Calculated properties

- La11CuNb4O28 (P1): DFT (r2SCAN) net moment 0.00 μB per atom
- Pa₂ZrN₃ (P6₃/mmc): DFT (r2SCAN) net moment 0.00 μB per atom
- Ge₂MoN₄ (Imma): DFT (r2SCAN) net moment 0.00 μB per atom
- Fe₃Sn (R-3m): DFT (r2SCAN) net moment 1.99 μB per atom [experiment: Fe3Sn (P63/mmc): saturation moment per atom = 1.7 μB (single crystal, 2 K, SQUID magnetometry)]
- ZrTa5C6 (C2/m): DFT (r2SCAN) net moment 0.00 μB per atom
- NaLi₃GeO₄ (I4₁/a): DFT (r2SCAN) net moment 0.00 μB per atom
- RaNi2P4 (Immm): DFT (r2SCAN) net moment 0.00 μB per atom
- Bi₂Ge₂S₇ (P1): r2SCAN+rVV10 net moment 0.00 μB per atom
- CsTaTe3 (P63/mmc): r2SCAN+rVV10 net moment 0.00 μB per atom
- Ce₂Lu₂O₇ (Fd-3m): DFT (r2SCAN) net moment 0.00 μB per atom
- Sr3CaNb4Si2O14 (P21): SCAN net moment 0.00 μB per atom
- MnFeCo₂ (Fm-3m): DFT (r2SCAN) net moment 2.27 μB per atom
- Hf9Zr12N22 (P-3m1): DFT (r2SCAN) net moment 0.00 μB per atom
- OsIrAl₃ (Cmcm): revTPSS net moment 0.00 μB per atom
- K₂Sn₂O₃ (Pmmn): r2SCAN+rVV10 net moment 0.00 μB per atom
- BiInS₂ (P2₁/m): r2SCAN+rVV10 net moment 0.00 μB per atom